Calculated properties

r²SCAN+rVV10 predicts that wurtzite GaN co-doped with Sr (4.17% of cation sites) and Ti (4.17% of cation sites) (stress-free, one quasi-random Ga44Sr2Ti2N48 cell) has a density (ρ) of 5.954 g cm⁻³, an effective polar optical phonon frequency in the plane normal to c of 537 1/cm and an ω_eff,∥ of the polar phonons (∥ c) of 509 1/cm.
TASK on r²SCAN+rVV10 geometries gives 2H-MoTe2 (P63/mmc) with As on 2.08% of the Te sites (5.4×10²⁰ cm⁻³) (bulk layered crystal, periodic array of neutral dopants, at the undoped r2SCAN+rVV10 lattice, no spin-orbit coupling) (remark: the same calculation in HSE06 missed its lab check; the sampled k-points may miss some valleys) a blue shift of the absorption edge of -0.048 eV.
HSE06 on r²SCAN+rVV10 geometries gives Gd-doped zinc-blende GaN (33.3% of cations replaced) (stress-free, one quasi-random Ga32Gd16N48 cell) (remark: not checked against measurements; 4f levels left out) a VBM relative to wurtzite, aligned at the anions of 0.00 eV and a ΔCBM vs. wurtzite, anion alignment of -0.03 eV.
r2SCAN meta-GGA gives titanium solute at the Σ3[1-10](112) symmetrical tilt grain boundary in body-centered cubic molybdenum (substituting for Mo 1.4 Å from the boundary plane, one solute atom per 0.73 nm²) (remark: this method missed its lab check) a solute segregation energy, referenced to a substitutional site in bulk Mo (negative values favour segregation) of 0.22 eV.
a collision-limit estimate on r²SCAN-D4//PBE0-D3(BJ) gives the gas-phase reaction NiF2 → NiF + F (remark: not checked against measurements; the program warned about an electronic state) a maximum possible log10 k∞ at 200 °C, k∞ in s⁻¹ of -40.2, a maximum possible log10 k∞ at 300 °C, k∞ in s⁻¹ of -30.2 and a maximum possible log10 k∞ at 400 °C, k∞ in s⁻¹ of -23.3.
r²SCAN+rVV10 gives orthorhombic Pca2₁ ZrO2 ((001) film at -2% biaxial strain) an average Born effective charge of Zr of 5.38 e and an average Born effective charge of O of -2.69 e.
r²SCAN+rVV10 gives MoOCl4 adsorbed on Ru(0001), with a quarter layer of O in hcp hollows (2×2) (coverage 0.99 per nm², intact) (remark: at best metastable, as a reacted form is lower in r2SCAN+rVV10) a shortest Cl-Ru bond length between adsorbate and surface of 2.44 Å, a shortest O-Ru bond length between adsorbate and surface of 2.13 Å, a shortest Mo-O bond length between adsorbate and surface of 2.06 Å, a largest change in d(Mo–Cl) from the free to the adsorbed molecule of 0.363 Å and a largest change in d(Mo–O) from the free to the adsorbed molecule of 0.090 Å.
rev-vdW-DF2//r²SCAN+rVV10 predicts that the reaction SiCl2(g) + H* → SiHCl2* (insertion in a surface bond) at a surface C atom at a step's edge on H-saturated 4H-SiC(0001) with single-bilayer steps (2.62 nm² cell) (remark: not checked against measurements) has an activation energy with respect to the adsorbed reactant of 2.12 eV, a relative energy of the transition state (zero = separated reactants) of 1.69 eV, a reverse barrier of 2.73 eV and an overall activation energy, largest rise from any state to a later one of 2.12 eV.
r²SCAN+rVV10 gives t-phase (P42/nmc) Hf0.5Zr0.5O2 with an uncompensated O-vacancy concentration of 1.56% of O sites (clamped to the polar phase's (001) plane at 0% biaxial strain, in its own lowest orientation, one quasi-random Hf16Zr16O63 cell) a mean Bader net atomic charge on hafnium of 2.74 e, a mean Bader net atomic charge on zirconium of 2.62 e and a mean Bader net atomic charge on oxygen of -1.36 e.
ωB97M-V/C-PCM//B3LYP-D4 gives the aqueous cleavage of the Ga-P bond of Ga(OH)2(H2O)-PH2 (a cluster model of GaP) by acid hydrolysis with H3O⁺ (6 further explicit waters, etchant at 1 mol/L, hydrolysis) (remark: this method missed its lab check; the metal has fewer neighbors than in many solids, so may react far more easily than its film; the metal may hold too few waters; ωB97M-V's barriers on metals are below measured ones) a ΔG‡(25 °C, largest rise from reactants or any earlier minimum) of 74.1 kJ mol⁻¹ and a log10(k_Eyring/s⁻¹) per bond at 25 °C with 1 mol/L etchant of -0.2.
GGA-PBEsol predicts that MoSi2 [I4/mmm, #139] (C11b structure, under a constant hydrostatic pressure of 8 GPa, in tension along [100], other stresses relaxed, stress and strain counted from the hydrostatic state) (remark: past the first instability in r2SCAN) has a true stress σ at a tensile strain of 15% of 40.1 GPa, a true stress σ at a tensile strain of 16.2% of 39.0 GPa and a true stress σ at a tensile strain of 17.5% of 36.9 GPa.
PBE0-D3(BJ) predicts that gaseous [Sn(OH)2]2 has a shortest center-to-ligand Sn-O distance of 2.008 Å, a r_max(Sn–O), central atom to ligand of 2.188 Å, an intrinsic atomic orbital charge on the central Sn of 0.95 e, a Bader charge of the central Sn atom of 1.35 e and an interatomic distance between the two central atoms of 3.257 Å.
r²SCAN+rVV10 predicts that a freestanding HfO2 membrane with (100) faces and 8 cation layers, derived from the tetragonal P42/nmc polymorph (indexed on a 3.6 × 3.6 × 5.2 Å cell, with 3 × (O replaced by 2 F) on each face per 37 Å² cell) (remark: not checked against measurements; it may have no barrier to the lower form; only metastable) has a percent change in the distance between cation planes 7 and 8 with respect to the bulk (counting from the side with the higher vacuum level) of -4.7 %.
GGA-PBEsol predicts that an unsupported (111) film with a thickness of 0.2 nm, made of Co [Fm-3m, #225] (1 atomic layer, 300 K, current along [1-21]) (remark: not checked against measurements) has a width-normalised ballistic conductance for a chemical potential shift of -0.2 eV of 7.42 G₀/nm, a width-normalised ballistic conductance for a chemical potential shift of -0.1 eV of 7.68 G₀/nm, a width-normalised ballistic conductance for a chemical potential shift of +0.1 eV of 8.03 G₀/nm and a width-normalised ballistic conductance for a chemical potential shift of +0.2 eV of 8.16 G₀/nm.
ωB97X-D3(BJ) predicts that gaseous VOF2 (name: difluorooxovanadium) has a stockholder (Hirshfeld) charge on V of 0.77 e, a stockholder (Hirshfeld) charge on O of -0.29 e, a Hirshfeld partial charge on each fluorine atom of -0.24 e, a Hirshfeld spin population on the V atom of 1.04, a Hirshfeld spin population on the O atom of -0.06 and a per-atom F Hirshfeld spin population of 0.01.
rev-vdW-DF2//r²SCAN+rVV10 gives adsorbed CH2 on β-Si3N4(0001) with surface densities of 6.0 nm⁻² NH2 and 6.0 nm⁻² NH (coverage 0.67 per nm², reacted: CH3 (with H from the surface, on N)) (remark: not checked against measurements; other products may be lower) an energy change on reactive adsorption of the gas-phase molecule (negative if exothermic) of -4.18 eV.
r²SCAN+rVV10 gives a short-circuited IrAl/BaTiO3/IrAl (001) heterostructure with Ir-terminated IrAl and with BaTiO3 in the tetragonal P4mm phase (16 cation planes thick, ending in TiO2 below and BaO above, CsCl-type IrAl strained to fit the film, abrupt single-domain model, polarized away from the top interface, planes counted from the interface that the polarization points away from) (remark: not checked against measurements; the electrode is strained by up to 6.2%) an average cation Bader charge in cation layer 7 of 1.56 e, an average cation Bader charge in cation layer 8 of 2.28 e, an average cation Bader charge in cation layer 9 of 1.56 e, an average cation Bader charge in cation layer 10 of 2.28 e, an average cation Bader charge in cation layer 11 of 1.56 e and an average cation Bader charge in cation layer 12 of 2.28 e.
HSE06 hybrid DFT gives an O-on-N antisite defect adjacent to F substituting for O in sinoite (Si2N2O) (in its lowest form at each charge) (remark: not checked against measurements) a ΔE_f (q = -2, E_F = E_VBM) at a hydrostatic volume change ΔV/V_0 = -1.5% of 75 meV, a ΔE_f (q = -2, E_F = E_VBM) at a hydrostatic volume change ΔV/V_0 = +1.5% of -56 meV, a change in defect formation energy at -2% biaxial strain in the (001) plane for charge state -2, with the Fermi level at the VBM of -23 meV, a change in defect formation energy at +2% biaxial strain in the (001) plane for charge state -2, with the Fermi level at the VBM of 30 meV, a change in defect formation energy at -1% strain under uniaxial stress along [100], charge state -2, Fermi level at the VBM of 115 meV and a change in defect formation energy at +1% strain under uniaxial stress along [100], charge state -2, Fermi level at the VBM of -127 meV.
RPBE on r²SCAN geometries gives the recoil ejection of SiF from the surface of (100) face of silicon, 2×1 reconstructed and covered with one chlorine per dimer atom, after 5.1 chlorine atoms per square nanometer are swapped for fluorine (kick along the outward normal to the group SiF as a whole, which has 3 Si-Si bonds to the surface and whose Si lies 1.93 Å below the highest atom, 1.18 nm² cell at 0 K) (remark: the same calculation in r2SCAN missed its lab check on differences between elements' cohesive energies) an energy required to fully detach neutral SiF without re-optimisation of either fragment of 5.48 eV.
r2SCAN meta-GGA gives an H atom (neighbours Zn at 1.68 Å (which has 3 O), Zn at 1.75 Å (3 O); nearest O at 2.79 and 2.90 Å) at an O vacancy holding one H (charge +1; as H on metal; the missing O was bonded to 2 Ga and 2 Zn; nearest metals Zn at 1.6 Å, Zn at 1.9 Å, Ga at 3.1 Å, Zn at 3.1 Å and Ga at 3.2 Å) in non-crystalline Ga-Zn oxide of metal composition Ga:Zn = 1:1 (remark: such values missed their lab check, which had only other elements; a learned potential made the glass; includes a lasting rearrangement of the glass) a ²H NMR quadrupolar coupling parameter C_Q of 0.053 MHz and an EFG asymmetry parameter η of 0.49.
r²SCAN+rVV10 predicts that a 5-layer stack of WSe2 in AbA BcB AbA BaB CbC stacking (sites lettered from the bottom, anions in capitals) (remark: not checked against measurements) has a valence-band maximum (VBM) at Γ vs. vacuum above the slab of -5.005 eV, a layer-projected weight of the valence band maximum (VBM) on layer 1 from the bottom of 8 %, a layer-projected weight of the valence band maximum (VBM) on layer 2 from the bottom of 36 %, a layer-projected weight of the valence band maximum (VBM) on layer 3 from the bottom of 36 %, a layer-projected weight of the valence band maximum (VBM) on layer 4 from the bottom of 17 % and a layer-projected weight of the valence band maximum (VBM) on layer 5 from the bottom of 3 %.
r²SCAN+rVV10 predicts that orthorhombic Pca2₁ Hf0.5Zr0.5O2 (clamped to the polar phase's (111) plane at +1% biaxial strain, in its own lowest orientation, one quasi-random Hf16Zr16O64 cell) has a volume per cation site of 33.89 Å^3 and a mean of the two in-plane normal stresses (positive in tension) of 3.7 GPa.
rev-vdW-DF2 gives surface-bound Al(N(CH3)2)F on the (100) facet of RuAl terminated by aluminum atoms a shortest aluminum-aluminum bond from adsorbate to surface of 2.70 Å, a minimum adsorbate–surface Al–Ru distance of 3.08 Å, a minimum adsorbate–surface N–Al distance of 2.02 Å, a minimum adsorbate–surface F–Al distance of 1.85 Å, an intramolecular Al–N bond length of the adsorbed species of 2.02 Å and an intramolecular C–N bond length of the adsorbed species of 1.48 Å.
HSE06-D3//r²SCAN+rVV10 gives NF3 on hydroxyl-covered wurtzite ZnO (10-10) with μ1-OH, bridging OH and H2O densities of 3.0, 3.0 and 3.0 nm⁻², respectively (coverage 0.75 per nm², reacted: split into NO (with O from the surface, unbound), 2 × F (unbound) and F (on Zn), 3 F-N bonds opened) (remark: not checked against measurements; other products may be lower) an energy change on reactive adsorption of the gas-phase molecule (negative if exothermic) of -3.50 eV.
ωB97X-D3(BJ) predicts that gaseous Mo(NtBu)2Cl⁻ (singlet, anion of: bis(tert-butylimido)chloromolybdenum) has a molybdenum–nitrogen distance (centre to ligand) of 1.740 Å, a Mo-Cl internuclear distance of 2.373 Å, a bond angle ∠(Cl–Mo–N) of 124 deg and an angle between two Mo–N bonds of 113 deg.
PBE0-D3(BJ)//ωB97X-D3(BJ) predicts that the gas-phase dissociative ionization e⁻ + SiMeF → SiMe + F⁺ + 2 e⁻ (remark: not checked against measurements) has a thermochemical threshold at 0 K of 23.53 eV.
r2SCAN meta-GGA predicts that Ni substituting for Si in NbSi2 [P6_222, #180] has a ΔV_rel, 243-site supercell of 0.2 Å^3, a minimum interatomic distance between the defect atom and Si of 2.45 Å and a Q_Bader(Ni), defect atom of -0.43 e.
r2SCAN meta-GGA predicts that an O atom (bonded to 2 In, 1 Ga and 1 Zn; 3.74 Å from the defect) at an O vacancy holding two H (charge 0; as two H on metals; the missing O was bonded to 3 In and 1 Ga; nearest metals Ga at 1.9 Å, In at 2.3 Å, In at 2.6 Å, In at 2.6 Å and Ga at 3.3 Å) in amorphous InGaZnO_x (In/Ga/Zn molar ratio 2/1/2) (remark: not checked against measurements; a learned potential made the glass; with the core hole its sign may differ) has an initial-state O 1s binding energy relative to the average for oxygen in the defect-free film of 0.39 eV and an initial-state O 1s core-level binding energy shift relative to the same atom in the defect-free structure of 0.01 eV.
rev-vdW-DF2 gives rock-salt ScN [Fm-3m, #225] a volume of 11 Å³/atom. In experiments on ScN (Fm-3m), the volume is 10.94 Å³/atom (diffraction).
HSE06 on r²SCAN+rVV10 geometries gives an m-Hf0.5Zr0.5O2 (001) slab in vacuum (P21/c, 6 cation layers) (Hf and Zr in alternate planes, with 2 × (O added as a peroxide) on each face per 27 Å² cell) (remark: not checked against measurements) a specific surface energy (mean of both faces, relative to the crystal and free O2 at 0 K) of 2.1 J m⁻², a total energy referenced to the bulk monoclinic (P21/c) crystal and isolated O2 molecules at T = 0 K of 572.5 meV per cation, a polymorph energy of the bulk from which the slab was cut, measured from the monoclinic (P21/c) bulk of 0.1 meV per cation, a reaction energy per O added to the bare film as a peroxide from O2 (negative if favourable) of 0.438 eV, an absolute difference in E_vac between the top and bottom surfaces of 0.03 eV and an IE shift vs. bare film (from bulk E_v, avg. of both faces) of 1.26 eV.
optB88-vdW//rev-vdW-DF2 predicts that MoNI* → MoN* + I* on the Mo/N-terminated β-Mo2N(001) surface (remark: the same calculation in rev-vdW-DF2 missed its lab check) has an energy barrier for the surface reaction from the adsorbed initial state of 0.23 eV.
PBE0-D3(BJ) on r²SCAN+rVV10 geometries gives the reaction B-C + H2 → B-H + H-C of one molecule with one B-C bond in amorphous Si28B24N54C8H10 cell representing SiBCN with 8 at.% H (at one 1.61 Å bond picked as typical, with the attacked B bonded to 2 N and 1 C, and the leaving C to 1 B and 3 Si at angles of 102°, 110° and 132° to the bond) (remark: barely checked against measurements; the glass is a bond-switching model; other bonds change too; this glass's gap and easiest reactions may be those of defects; probably about 0.2 eV too low, to judge by coupled cluster on molecules) a relative TS energy ΔE_TS (w.r.t. the gas-phase reactant and guest-free glass) of 2.05 eV and an activation energy E_a from the lowest-energy pre-reaction state at the bond of 2.23 eV.